Simulation summary

[PET-MAD-S 1.6 (machine-learned potential)] B1 silver chloride, on the lattice of AgBr (remark: without LO-TO splitting): highest Γ-point phonon frequency = 62 cm-1 [expt.: unstrained AgCl (Fm-3m): highest zone-centre phonon 105 cm⁻¹ (290 K, far-infrared reflection)]
[PET-OMat-S (machine-learned potential)] CoZnSiO4 (space group Imma) (remark: without LO-TO splitting): highest Γ-point phonon frequency = 719 cm-1
[PET-MAD-S 1.6 (machine-learned potential)] ScGa2Y3N6 (space group Cm) (remark: without LO-TO splitting): highest Γ-point phonon frequency = 726 cm-1
[DFT (PBEsol)] Sc2InGaO6 (space group P-3m1) (remark: without LO-TO splitting): highest Γ-point phonon frequency = 655 cm-1
[MACE-MPA-0 (machine-learned potential)] YTaO4 (space group P-4m2) (remark: without LO-TO splitting): highest Γ-point phonon frequency = 655 cm-1 [expt.: YTaO4 (C2/c): highest zone-centre phonon 825 cm⁻¹ (powder, Raman at room temperature)]
[MACE-MPA-0 (machine-learned potential)] RuCoNiAl3 (space group P4mm) (remark: without LO-TO splitting): highest Γ-point phonon frequency = 341 cm-1
[DFT (PBEsol)] Th2BiN2 (space group I4/mmm) (remark: without LO-TO splitting): highest Γ-point phonon frequency = 547 cm-1
[PET-OMat-S (machine-learned potential)] NaFeP2S7 (space group C2) (remark: without LO-TO splitting): highest Γ-point phonon frequency = 563 cm-1
[GFN1-xTB (tight binding)] rutile titanium dioxide (space group P42/mnm), +5.4% shear strain between [110] and [001] (remark: without LO-TO splitting): highest Γ-point phonon frequency = 674 cm-1 [expt.: unstrained TiO2 (rutile, P42/mnm): highest zone-centre phonon 24.78 THz (B2g mode, Raman scattering)]
[DFT (PBE)] rhombohedral Bi (space group R-3m), at 1.5 GPa (remark: without LO-TO splitting): highest Γ-point phonon frequency = 99 cm-1 [expt.: Bi (A7, R-3m) at ambient pressure: highest zone-centre phonon 2.9 THz (A1g mode, pump-probe coherent phonon)]
[MEAM (force field)] MnFe3 (space group Pm-3m), +1% biaxial strain in the (001) plane (remark: without LO-TO splitting): highest Γ-point phonon frequency = 218 cm-1
[DFT (PBE)] KTlBr2 (space group P-3m1) (remark: without LO-TO splitting): highest Γ-point phonon frequency = 118 cm-1
[EAM (force field)] CuMg (space group Pm-3m) (remark: without LO-TO splitting): highest Γ-point phonon frequency = 260 cm-1
[SevenNet-l3i5 (machine-learned potential)] ordered W0.5Mo0.5N (space group Pmm2), +1.5% uniaxial strain along [010], other dimensions held (remark: without LO-TO splitting): highest Γ-point phonon frequency = 508 cm-1
[DFT (PBE)] hexagonal close-packed cadmium, +1% biaxial strain in the (0001) plane (remark: without LO-TO splitting): highest Γ-point phonon frequency = 94 cm-1
[DFT (PBEsol)] Sc3Y2N5 (space group I4/mmm) (remark: without LO-TO splitting): highest Γ-point phonon frequency = 633 cm-1
[GFN1-xTB (tight binding)] hcp ruthenium, -1.2% biaxial strain in the (11-20) plane (remark: without LO-TO splitting): highest Γ-point phonon frequency = 229 cm-1
[DFT (PBE)] titanium orthosilicate (space group Cmmm) (remark: without LO-TO splitting): highest Γ-point phonon frequency = 833 cm-1
[EAM (force field)] Ni5Au3 (space group I4/mmm) (remark: without LO-TO splitting): highest Γ-point phonon frequency = 225 cm-1
[PBE+D3] Mg3PAs (space group Pmm2) (remark: without LO-TO splitting): highest Γ-point phonon frequency = 370 cm-1
[DFT (PBEsol)] AuScAg2 (space group Fm-3m) (remark: without LO-TO splitting): highest Γ-point phonon frequency = 213 cm-1
[DFT (PBE)] CoP4 (space group Immm) (remark: without LO-TO splitting): highest Γ-point phonon frequency = 367 cm-1
[PET-OMat-S (machine-learned potential)] Zr2RuNiSi2 (space group R-3m) (remark: without LO-TO splitting): highest Γ-point phonon frequency = 287 cm-1
[SevenNet-0 (machine-learned potential)] zirconium silicate (space group F-43m), -0.5% biaxial strain in the (110) plane (remark: without LO-TO splitting): highest Γ-point phonon frequency = 1048 cm-1 [expt.: unstrained ZrSiO4 (zircon, tetragonal, I41/amd): highest zone-centre phonon 1008 cm⁻¹ (Raman spectroscopy)]
[MACE-MPA-0 (machine-learned potential)] Nb3ZrO8 (space group I-42m) (remark: without LO-TO splitting): highest Γ-point phonon frequency = 583 cm-1
[DFT (PBEsol)] W2MoSi6 (space group C222) (remark: without LO-TO splitting): highest Γ-point phonon frequency = 422 cm-1
[PET-OMAD-S (machine-learned potential)] Al2TaVO8 (space group P2) (remark: without LO-TO splitting): highest Γ-point phonon frequency = 839 cm-1
[DFT (PBEsol)] Au4InBi (space group R3), +1.5% uniaxial strain along [0001] (remark: without LO-TO splitting): highest Γ-point phonon frequency = 183 cm-1
[SevenNet-0 (machine-learned potential)] HfSi5C6 (space group P3m1) (remark: without LO-TO splitting): highest Γ-point phonon frequency = 852 cm-1
[DFT (r2SCAN)] InGaS2, sheet, +1% biaxial strain in its plane (remark: without LO-TO splitting): highest Γ-point phonon frequency = 327 cm-1
[MACE-MPA-0 (machine-learned potential)] NaGa4 (space group I4/mmm), -3.6% biaxial strain in the (001) plane (remark: without LO-TO splitting): highest Γ-point phonon frequency = 222 cm-1
[DFT (PBEsol)] NiV2 (space group Fm-3m) (remark: without LO-TO splitting): highest Γ-point phonon frequency = 236 cm-1